Simulation summary

r²SCAN run on LaRhSi (space group P4/nmm) finished: average volume per atom = 22.1 Å^3/atom
r2SCAN+rVV10 run on K3Te2Se (space group P-62m) finished: average volume per atom = 39.1 Å^3/atom
r²SCAN run on Cs5CoCl6F2 (space group P4/mmm) finished: average volume per atom = 29.1 Å^3/atom
GGA-PBE run on GdRhBe (space group Pnma) finished: average volume per atom = 17.2 Å^3/atom
r2SCAN+rVV10 run on Al3SbSe4 (space group P21/m) finished: average volume per atom = 26.9 Å^3/atom
r²SCAN run on SrMg2P2 (space group P-3m1) finished: average volume per atom = 23.2 Å^3/atom
r2SCAN+rVV10 run on Cs2CaEuCl6 (space group Fm-3m) finished: average volume per atom = 32.8 Å^3/atom
r²SCAN run on ditungsten trinitride (space group R-3m), spin-unpolarized finished: average volume per atom = 11.5 Å^3/atom
r²SCAN run on Ba3InRu2O9 (space group P63/mmc) finished: average volume per atom = 14.1 Å^3/atom; vs experimental value: volume = 14.11 Å³/atom (diffraction)
HSEsol run on γ-germanium telluride finished: average volume per atom = 26.1 Å^3/atom; vs experimental value: GeTe (Fm-3m): volume = 26.81 Å³/atom (diffraction)
r²SCAN run on LiYZr2O6 (space group Pmn21) finished: average volume per atom = 12.5 Å^3/atom
r²SCAN run on Ti2HO (space group P-3m1) finished: average volume per atom = 9.3 Å^3/atom
r2SCAN+rVV10 run on MgZn2P2 (space group P42/nmc) finished: average volume per atom = 19.4 Å^3/atom
r²SCAN run on rhombohedral La2Ni7 finished: average volume per atom = 14.7 Å^3/atom; vs experimental value: La2Ni7 (P63/mmc): volume = 15.21 Å³/atom (diffraction)
r2SCAN+rVV10 run on Cs9Bi2Mn2Cl7 (space group I4/mmm) finished: average volume per atom = 40.1 Å^3/atom
r²SCAN run on orthorhombic manganese phosphide finished: average volume per atom = 12.3 Å^3/atom; vs experimental value: volume = 12.34 Å³/atom (diffraction)
r²SCAN run on half-Heusler ScPtSn finished: average volume per atom = 21.6 Å^3/atom; vs experimental value: ScPtSn (P-62c): volume = 19.13 Å³/atom (diffraction)
r2SCAN+U run on calcium ferrate(IV) (space group Imma) finished: average volume per atom = 10.7 Å^3/atom
r²SCAN run on CsPt2In (space group I-42d) finished: average volume per atom = 29.7 Å^3/atom
r2SCANh run on K3Na3Lu8O15 (space group P3m1) finished: average volume per atom = 14.1 Å^3/atom
r2SCAN+rVV10 run on TbIn4Te5 (space group R-3m) finished: average volume per atom = 31.4 Å^3/atom
r²SCAN run on NbRe2 (space group I4/mmm) finished: average volume per atom = 15.8 Å^3/atom
r2SCAN+U run on FeRuSbO6 (space group P42nm) finished: average volume per atom = 10.9 Å^3/atom
r²SCAN run on UAsN (space group P4/nmm) finished: average volume per atom = 18.5 Å^3/atom